Calculated properties

B2 AuZn [Pm-3m] by PBEsol → mean density of states in a window of roughly ±0.2 eV centred on EF 0.246 states/eV per atom, average vF 14.44 10⁵ m/s
AuCu [Pm-3m] by PBE → mean density of states in a window of roughly ±0.2 eV centred on EF 0.322 states/eV per atom, energy difference ΔE with respect to the P-6m2 phase -72.65 meV atom⁻¹
MoS4Ta, two-dimensional structure by LDA → mean density of states in a window of roughly ±0.2 eV centred on EF 0.449 states/eV per atom
CoCu2NiTi4 [P4mm], under biaxial strain of +2.4% in the (110) plane by r2SCAN → mean density of states in a window of roughly ±0.2 eV centred on EF 0.751 states/eV per atom, spin polarization near EF -15.17 %, max. atomic spin moment ms 1.556 Bohr magnetons
AlLa2O6Ru [P4/mmm] by PBE → mean density of states in a window of roughly ±0.2 eV centred on EF 0.362 states/eV per atom
Mn2Si2Sm [I4/mmm] by PBEsol → mean density of states in a window of roughly ±0.2 eV centred on EF 2.047 states/eV per atom, spin polarization near EF 60.93 %, max. atomic spin moment ms 5.245 Bohr magnetons
HfS6SnTa [P3m1] by PBE → mean density of states in a window of roughly ±0.2 eV centred on EF 0.257 states/eV per atom
CdI2-type platinum diselenide, under biaxial strain of +1% in the (0001) plane by LDA → mean density of states in a window of roughly ±0.2 eV centred on EF 0.264 states/eV per atom
AlLi2Rh [F-43m] by SCAN → mean density of states in a window of roughly ±0.2 eV centred on EF 0.312 states/eV per atom, average vF 8.250 10⁵ m/s
Ga4N3Sb [P3m1], at 2 gigapascals by LDA → mean density of states in a window of roughly ±0.2 eV centred on EF 0.144 states/eV per atom
MoN2Ru [P3m1], at 20 gigapascals by PBE → mean density of states in a window of roughly ±0.2 eV centred on EF 0.670 states/eV per atom
Cu3PSb [Pmm2], on the lattice of Cu3PAs by WC → mean density of states in a window of roughly ±0.2 eV centred on EF 0.439 states/eV per atom
α-titanium [P63/mmc] by PBEsol → mean density of states in a window of roughly ±0.2 eV centred on EF 1.068 states/eV per atom, average vF 2.742 10⁵ m/s, Hill-averaged shear modulus GH 45.08 GPa, Hill Young's modulus EH 120.1 GPa, C11 179.1 GPa, C12 92.80 GPa [observed: shear modulus = 45 GPa, Young's modulus = 115.7 GPa (isotropic), C11 = 162.4 GPa (single crystal, 300 K), C12 = 92 GPa (α, hexagonal close-packed, single crystal, 298 K, adiabatic)]
PtSSe3V [P3m1] by PBE+D3(BJ) → mean density of states in a window of roughly ±0.2 eV centred on EF 0.463 states/eV per atom, spin polarization near EF 76.40 %, max. atomic spin moment ms 1.387 Bohr magnetons
SnTi2 [P63/mmc] by revTPSS (remark: doubtful) → mean density of states in a window of roughly ±0.2 eV centred on EF 0.558 states/eV per atom
AuCoSn8 [C222], [100] axis strained uniaxially by -3% by r2SCAN → mean density of states in a window of roughly ±0.2 eV centred on EF 0.372 states/eV per atom